Simulation summary

With B3LYP, we obtain for MnBr2 (space group P4/nbm, tetragonal) a net moment of 0.00 μB/atom.
With LDA, we obtain for L10 NiFe ([001]–[110] shear strain: +6.75%) a net moment of 1.49 μB/atom. In the lab, unstrained Fe0.5Ni0.5 (alloy, Fm-3m) shows a saturation moment per atom of 1.69 μB (experimental value quoted from Swartzendruber et al.).
Calculations on K2VBr6 (space group Fm-3m, cubic) (FM state) with optB88-vdW yield a net moment of 0.11 μB/atom.
With PBEsol, we obtain for Pb2FeNbO6 (space group Fm-3m, cubic) (remark: not the ground state) a net moment of 0.48 μB/atom.
Calculations on TiN (space group P-6m2) with OFR2 yield a net moment of 0.34 μB/atom.
With HSE06, we obtain for Ba2VO3H (space group Immm) (at 3 GPa) a net moment of 0.00 μB/atom.
Calculations on PtRhCo8 (space group P4/m) with PBEsol yield a net moment of 1.44 μB/atom.
Calculations on MnRu2Li (space group R-3m) (at 9 GPa) with PBEsol yield a net moment of 0.00 μB/atom.
Calculations on ErFeC2 (space group Amm2, orthorhombic) with SOGGA11 yield a net moment of 0.85 μB/atom.
Calculations on Ni2FeTaO6 (space group R3, rhombohedral) with PBEsol yield a net moment of 0.50 μB/atom.
Calculations on Fe7AlN2 (space group P4/mmm, tetragonal) (same cell size and shape as Fe7InN2) with SCAN yield a net moment of 1.75 μB/atom.
With HSE06, we obtain for Mg2Fe3Ga (space group R-3m) a net moment of 1.33 μB/atom.